Calculated properties

Task: estimate the DFT-PBEsol result for the Ta₄GaSe₈(001) surface (space group F4̄3m) (15.5 Å film).
Answer: work function φ 4.63 eV

Q: What does HSE06@PBE give for SnZrHf₂Se₈ (space group P1)?
A: The calculated E_gap is 0.67 eV.

Task: estimate the DFT-PBEsol result for the NiPt₂Co(110) surface (space group Pmmm) (8.7 Å film).
Answer: electronic density of states near the Fermi level (within about 0.2 eV) 1.272 states/eV per atom, near-EF spin polarization -61.29 % and highest spin moment of any atom 2.004 Bohr magnetons

Task: estimate the DFT-PBEsol result for a (110) film of NiPtGeSi (about 7 Å thick ({110} on the underlying tetragonal axes), with Ti for the outermost Ge).
Answer: average distance from each atom to its closest neighbor 2.346 Å, out-of-plane distance between the outermost atoms 4.958 Å and minimum distance d_min from a substitution site to any atom in the rest of the slab 2.331 Å

Task: estimate the DFT-r2SCAN result for Fe substituting for Cr in a sheet of CrOCl (1 in 8).
Answer: total magnetic moment per cell 26 Bohr magnetons and highest spin moment of any atom 3.864 Bohr magnetons

Q: What does DFT-PBE give for the (001) surface of Fe2TeO6 (space group P42/mnm) (17.9 Å film) (remark: not the ground state)?
A: The E_surf is 0.87 J m-2.

Task: estimate the SevenNet-l3i5 (machine-learned potential) result for a neutral Hf vacancy in HfO2 (space group P42/nmc) (24-atom cell, O-rich).
Answer: ΔEf 5.98 eV

Q: What does PET-OMat-S (machine-learned potential) give for PdTiSi₂ (space group Pmc2₁)?
A: The formation energy is -0.49 eV/atom.

Task: estimate the DFT-r2SCAN result for As substituting for S (site 1 of 2) in Ge6S2SeTe3 (space group P1) (1 in 4) (remark: doubtful: it includes the strain energy of another functional's geometry).
Answer: substitutional energy 0.65 eV

Task: estimate the PBE+D3(BJ) result for L12 Pb₃La (space group Pm3̄m).
Answer: atomic volume 29.3 Å³ per atom
Measurements on it find a volume of 30.16 Å³/atom (diffraction).

Task: estimate the PBE+D3(BJ) result for a sheet of PtSnSe₄ (space group C2/m) (2 layers).
Answer: energy of cleavage 0.44 J m-2

Task: estimate the MACE-MPA-0 (machine-learned potential) result for Co2HfSi2 (space group I4/mmm).
Answer: formation energy -0.76 eV/atom

Q: What does revPBE give for niobium on the zirconium site (NbZr) in Co₂Zr (space group Fd3̄m) (1 in 8) (remark: doubtful: it includes the strain energy of another functional's geometry)?
A: The substitutional energy is 0.59 eV.

Task: estimate the DFT-PBE result for the TaP(112̄0) surface (space group P6̄m2) (13.1 Å film).
Answer: electronic density of states near the Fermi level (within about 0.2 eV) 0.408 states/eV per atom

Q: What does DFT-PBEsol give for Ga₃Pt₂ (space group P3̄m1)?
A: The atomic volume is 16.3 Å³ per atom.
As measured, it has a volume of 15.95 Å³/atom (diffraction).

Q: What does DFT-PBEsol give for a neutral Sc-on-Y antisite in YSc2InN4 (space group I-4m2) (32-atom cell)?
A: The avg. 1NN radial relaxation around the defect (+ outward, − inward) is -0.063 Å and the maximum host-atom displacement is 0.076 Å.